Q: What does HSE06 give for Co3InN [Pm-3m] (remark: doubtful; without LO-TO splitting)?
A: The ω_max(Γ) is 581 cm⁻¹.

Q: What does GAM give for TiScP [#129]?
A: The average volume per atom is 16.1 Å3/atom.

In experiments on LaBS3 (Pna21), the band gap is 3.18 eV.
Q: What does GW (G₀W₀@HSE06) give for LaBS3 [#12]?
A: The calculated minimum direct energy gap is 3.363 eV.

Task: estimate the r2SCAN result for RuC2 [#71].
Answer: ΔHf 0.83 eV per atom

When unstrained SrSiO3 (C2/c) is measured, the refractive index is 1.599 (at 589 nm, least principal value).
Task: estimate the r²SCAN+D3(BJ) result for pseudowollastonite-type strontium metasilicate (+3.6% biaxial strain in the (001) plane, other dimensions held).
Answer: ε∞ (isotropic average) 2.569 and static refractive index n(0) averaged over directions 1.603

Q: What does DD-PBE0+SOC give for YWN3 [R3c]?
A: The calculated band-gap energy is 2.04 eV.

Task: estimate the mTASK result for FeGa [Pm-3m].
Answer: density of states within about 0.2 eV of the Fermi energy 0.834 states/eV per atom, average vF 4.106 10⁵ m/s, spin polarization P close to the Fermi level -78.97 % and largest local magnetic moment (spin contribution) 2.664 μB

Q: What does r²SCAN+D3(BJ)-ATM give for Al2CdBa2O6 [#12] (remark: doubtful)?
A: The directionally averaged hole effective mass (harmonic mean) is 1.484 m₀.

Q: What does HSE06 give for Ni2AuAg [Fm-3m]?
A: The density of states within about 0.2 eV of the Fermi energy is 0.780 states/eV per atom, the spin polarization P close to the Fermi level is -69.31 % and the largest local magnetic moment (spin contribution) is 0.874 μB.

Q: What does PET-OMAD-S (machine-learned potential) give for Ga4AlSb5 [I-4]?
A: The K0 is 49 GPa.

Task: estimate the PET-OMat-S (machine-learned potential) result for Ge4SSeTe2 [#160] (-1.5% biaxial strain in the (0001) plane).
Answer: minimum optical phonon frequency ω_min at the Γ point (imaginary modes negative) 40.64 cm⁻¹

Task: estimate the r2SCAN result for Ti3Ge [#223].
Answer: density of states within about 0.2 eV of the Fermi energy 1.421 states/eV per atom, G_VRH 59.61 GPa, modulus of elasticity (Hill average) 155.5 GPa, elastic stiffness coefficient c11 234.8 GPa, elastic stiffness coefficient c12 81.39 GPa and elastic stiffness coefficient c44 50.32 GPa